| Compound | Space group | System | Functional | Remark | Result | lab value |
|---|---|---|---|---|---|---|
| WSTe | - | nanosheet, ε_biax = -1% in plane | PBEsol | - | strain energy 3.387 meV/atom; mean in-plane stress (σ_xx + σ_yy)/2 (negative in compression) -1.526 N/m | - |
| TaNbCo4 | F-43m | +2% uniaxial strain along [001], other dimensions held | PBEsol | - | density of states N(E) averaged over approximately E_F ± 0.2 eV 1.526 states/eV per atom; spin polarization P close to the Fermi level -10.66 %; largest local magnetic moment (spin contribution) 0.248 Bohr magnetons; strain energy 5.666 meV/atom; uniaxial stress (tension positive) 7.627 GPa | - |
| orthorhombic GeSiCSn | Pmn21 | - | MACE-MPA-0 (machine-learned potential) | - | formation energy per atom 0.19 eV/atom | - |
| trigonal HfSSe | P3m1 | [1-100]–[0001] shear strain: +4.5% | PBE+D3(BJ) | - | lowest zone-center optical phonon frequency (negative if imaginary) 109.2 1/cm | - |
| rhombohedral MgSiN2 | R3m | -1.5% (0001) biaxial strain | rSCAN | doubtful | hole effective mass (harmonic mean over directions) 0.949 m0 | - |
| delafossite CuTaN2 | - | -2.4% (0001) biaxial strain | r²SCAN | - | unit-cell edge length a 3.067 Å; c 17.64 Å; crystal density 9.444 g/cm³; mean NN distance 1.909 Å; d_min(N–first shell) 1.852 Å; maximum distance from N to its first-shell neighbors 1.852 Å | unstrained CuTaN2 (R-3m): a = 3.136, c = 17.438 Å (powder) |
| tetragonal CaSrMn2O6 | P4/mmm | - | LAK | not the ground state; doubtful | density of states N(E) averaged over approximately E_F ± 0.2 eV 0.129 states/eV per atom; spin polarization P close to the Fermi level -42.25 % | - |
| orthorhombic Pb2InNbO6 | Amm2 | - | r²SCAN | - | calculated bandgap 3.33 eV | - |
| monoclinic Pb3P2O8 | C2 | - | PBEsol | doubtful | hole effective mass (harmonic mean over directions) 1.661 m0 | - |
| cubic TlPbI3 | Pm-3m | - | r²SCAN | - | unit-cell edge length a 6.285 Å; crystal density 5.301 g/cm³; mean NN distance 3.403 Å | TlPbI3 (Cmcm): density 6.44 g/cm³ (X-ray density from unit cell) |
| orthorhombic Mn2HgTe3 | Imm2 | - | PET-OMat-S (machine-learned potential) | not the ground state | formation energy per atom -0.12 eV/atom | - |
| tetragonal CsKMgSe2 | P-4m2 | - | r²SCAN | without LO-TO splitting | top zone-centre optical mode 255 1/cm | - |
| high tridymite (SiO2) | - | +0.8% (10-10) biaxial strain | r²SCAN | doubtful | hole effective mass (harmonic mean over directions) 1.460 m0; strain energy 1.514 meV/atom | - |
| trigonal CrZr4NbN6 | P-3m1 | lattice parameters set to CrTi4NbN6 values | PBEsol | - | density of states N(E) averaged over approximately E_F ± 0.4 eV 0.306 states/eV per atom; spin polarization P close to the Fermi level 0.61 %; largest local magnetic moment (spin contribution) 1.677 Bohr magnetons | - |
| trigonal BeCdNCl | P3m1 | at 20 GPa | GLLB-SC | - | calculated minimum direct band gap 1.636 eV | - |
| tetragonal Sr2TiRuO6 | I4/m | -2% (110) biaxial strain | SevenNet-0 (machine-learned potential) | - | average volume per atom 12.1 Å³ per atom | - |